Au2PtIn in I4/mmm
functional: SG4
D(E) averaged from about 0.2 eV below to about 0.2 eV above EF: 0.370 states/eV per atom
average vF: 9.103 10⁵ m/s

NaInO2 in R-3m
functional: mBJ
average electron effective mass: 0.43 mₑ

Pb2HgSnTe4 in R3m
functional: r²SCAN
E_f: -0.31 eV per atom

GdAgO2 in R-3m
functional: SOGGA
cell volume per atom: 16.7 A^3/atom

MgZn2P2 in P-3m1
functional: r²SCAN
lowest zone-center optical phonon frequency (negative if imaginary): 98.81 cm^-1

Al3PAs2 in P3m1, ε_[1-100] = -1%, uniaxial
functional: DSH
computed E_gap: 2.10 eV

Sr3VBiO8 in R3m
functional: AM05
cell volume per atom: 15.6 A^3/atom

YClBr2 in C2/m, +2.25% biaxial strain in (001), no Poisson relaxation
functional: r2SCAN+D3(BJ)
E_strain: 4.125 meV per atom
average in-plane stress (σxx + σyy)/2 (tensile > 0): 0.833 GPa

orthorhombic CuGeO3 in Pmma, -0.5% uniaxial strain along [010]
functional: r²SCAN
remark: not the ground state
computed E_gap: 0.96 eV
experiment: unstrained CuGeO3 (orthorhombic chain germanate, Pmma): band gap 3.5 eV (optical absorption)

CuCdGaTe3 in Cm
functional: r²SCAN
remark: without LO-TO splitting
highest optical phonon frequency at Γ: 213 cm^-1

TaZr2TiN4 in Pmm2
functional: MS2
E_f: -1.61 eV per atom

Hf2PdPt3 in P4mm
functional: DFT-LDA
D(E) averaged from about 0.2 eV below to about 0.2 eV above EF: 0.568 states/eV per atom

RbNiSe2 in I-4m2
functional: r2SCAN+rVV10
computed E_gap: 0.00 eV

Cu3Sn in Pm-3m
functional: PET-OMAD-S (machine-learned potential)
cell volume per atom: 13.8 A^3/atom
experiment: Cu3Sn (Cmcm): volume 14.27 Å³/atom (293 K, diffraction)

In2Ga2S3Se in R3m, +2% biaxial strain in the (0001) plane
functional: HSE06+D3(BJ)
computed E_gap: 1.30 eV

SrPdCu2 in R-3m
functional: GGA-PBEsol
remark: without LO-TO splitting
highest optical phonon frequency at Γ: 229 cm^-1

CdZn3S4 in Amm2, biaxial ε∥ = +1.6%, (001) plane
functional: r²SCAN
ε(0): 9.0

Li2InGaSe4 in I-4
functional: r2SCAN+D3(BJ)-ATM
average electron effective mass: 0.26 mₑ

CaMgSe2 in R-3m, using the CaMgS2 cell parameters
functional: ωB97X
computed E_gap: 7.51 eV

ilmenite-type CuVO3 in R-3
functional: r2SCAN+rVV10
E_f: -1.97 eV per atom

CdAl2SeTe3 in P1
functional: r²SCAN
E_f: -0.67 eV per atom

NiSi in Fm-3m
functional: PET-OMat-S (machine-learned potential)
E_f: 0.03 eV per atom
experiment: NiSi (Pnma): formation enthalpy -21.41 kcal/mol (298 K)

MgSc3O in Pm-3m, strained +4.5% in shear between [110] and [001]
functional: HSE12
remark: without LO-TO splitting
highest optical phonon frequency at Γ: 411 cm^-1

Sr5N2S2 in C2/m
functional: r2SCAN+SOC
cell volume per atom: 25.2 A^3/atom